{"formula": "Be₃MgTe₄", "sg": "No. 215", "xc": "HSE06 hybrid DFT", "computed electronic band gap [eV]": 2.8}
{"formula": "BaCdAl₂Si", "sg": "No. 44", "xc": "PET-MAD-S 1.6 (machine-learned potential)", "compression modulus [GPa]": 55}
{"formula": "HfCoCuAl", "sg": "No. 25", "xc": "PET-OMat-S (machine-learned potential)", "volume [Å^3/atom]": 15}
{"formula": "ordered Ge₀.₅Si₂.₅N₄", "sg": "No. 216", "case": "-1.6% uniaxial strain along [111]", "xc": "GAM", "energy relative to the unstrained structure [meV atom⁻¹]": 4.953, "uniaxial stress (tension positive) [GPa]": -10.97}
{"formula": "C₂GeSi₂", "sg": "No. 166", "xc": "TPSS", "electronic density of states near the Fermi level (within about 0.2 eV) [states/eV per atom]": 0.191}
{"formula": "Al₂BiSbO₈", "sg": "No. 65", "xc": "HSE06 hybrid DFT", "frequency of the lowest Γ-point optical mode (negative values denote imaginary frequencies) [cm⁻¹]": 109.0}
{"formula": "In2STe2", "sg": "Imm2", "xc": "SCAN+rVV10", "volume [Å^3/atom]": 33}
{"formula": "CrRh₄", "sg": "No. 87", "case": "-0.5% uniaxial strain along [100]", "xc": "WC", "electronic density of states near the Fermi level (within about 0.2 eV) [states/eV per atom]": 1.062, "spin polarization P close to the Fermi level [%]": 21.50, "largest single-site spin moment (m_max) [μB]": 2.215}
{"formula": "AlGaAs₂O₈", "sg": "No. 119", "xc": "DFT (PBEsol)", "remark": "doubtful: the cell and its end members may not have kept one structure", "ΔE_mix vs. I41/amd GaAsO₄ and I41/amd AlAsO₄ [meV atom⁻¹]": 1.689}
{"formula": "wurtz-kesterite Ag₂ZnSiS₄", "case": "-2% uniaxial strain along [001]", "xc": "LDA+U", "computed minimum direct band gap [eV]": 1.704, "experiment": "unstrained Ag2ZnSiS4 (Pc): optical gap 3.28 eV (at an unstated temperature, by diffuse reflectance spectroscopy)"}
{"formula": "TaNbRu₄Rh₂", "sg": "No. 123", "xc": "DFT (PBEsol)", "compression modulus [GPa]": 297}
{"formula": "Li₂BaCaSb₂", "sg": "No. 164", "xc": "HSE06 hybrid DFT", "computed minimum direct band gap [eV]": 1.369}
{"formula": "Ir₂PdZn₄", "sg": "No. 139", "xc": "r2SCAN meta-GGA", "volume [Å^3/atom]": 15}
{"formula": "CsCl-type CoSi", "sg": "Pm-3m", "xc": "r2SCAN meta-GGA", "crystallographic density Dx [g/cm³]": 6.860, "mean NN distance [Å]": 2.392, "lattice parameter a [Å]": 2.762, "smallest separation between any cobalt atom and another atom [Å]": 2.392, "experiment": "CoSi (FeSi type, P213): density 6.571 g/cm³ (X-ray)"}
{"formula": "ordered WS₁.₅Se₀.₅", "sg": "No. 44", "xc": "r2SCAN meta-GGA", "volume [Å^3/atom]": 19}
{"formula": "BaMgOPo", "sg": "No. 186", "case": "+3% biaxial strain in the (0001) plane", "xc": "HSE06 hybrid DFT", "remark": "without LO-TO splitting", "maximum zone-center phonon frequency (no LO-TO splitting) [cm⁻¹]": 636}
{"formula": "AgRhS₂", "sg": "No. 166", "xc": "optB88-vdW", "remark": "without LO-TO splitting", "maximum zone-center phonon frequency (no LO-TO splitting) [cm⁻¹]": 392}
{"formula": "Cd₂GeSiAs₃P", "sg": "No. 1", "xc": "PET-OMAD-S (machine-learned potential)", "polycrystalline shear modulus in the Voigt-Reuss-Hill approximation [GPa]": 30.73, "polycrystalline Young's modulus (Hill) [GPa]": 79.68, "highest phonon frequency at q = 0 for the cell used in the calculation [cm⁻¹]": 434.2, "ΔE_mix vs. I4̄ Cd₂GeSiP₄ and I4̄ Cd₂GeSiAs₄ [meV atom⁻¹]": 1.256, "isotropic Poisson ratio (VRH)": 0.296, "longitudinal sound velocity vl (polycrystalline) [km/s]": 4.556}
{"formula": "In4AlSb5", "sg": "R3m", "xc": "DFT-LDA", "remark": "doubtful: it includes the strain energy of another functional's geometry", "formation energy [eV atom⁻¹]": -0.1}
{"formula": "Y₅Zn", "sg": "No. 123", "xc": "DFT-LDA", "electronic density of states near the Fermi level (within about 0.4 eV) [states/eV per atom]": 1.252}
{"formula": "BaTaRuAs2", "sg": "I-4m2", "xc": "r2SCAN meta-GGA", "volume [Å^3/atom]": 22}
{"formula": "YHBr₂", "sg": "No. 194", "case": "-1.2% biaxial strain in the (0001) plane", "xc": "r2SCAN+D3(BJ)", "lattice parameter a [Å]": 3.771, "cell parameter along the c axis [Å]": 14.11, "crystallographic density Dx [g/cm³]": 4.772, "mean NN distance [Å]": 2.541, "distance from bromine to the closest atom in its first coordination shell [Å]": 2.905, "maximum distance from Br to its first-shell neighbors [Å]": 2.905}
{"formula": "RbMgSbCl6", "sg": "P312", "xc": "HSE06 hybrid DFT", "computed electronic band gap [eV]": 4.3}
{"formula": "WZnAl₂", "sg": "No. 69", "xc": "DFT (PBEsol)", "remark": "doubtful: it relaxed to a cell whose proportions differ from the given one's by over 8%", "electronic density of states near the Fermi level (within about 0.4 eV) [states/eV per atom]": 0.104}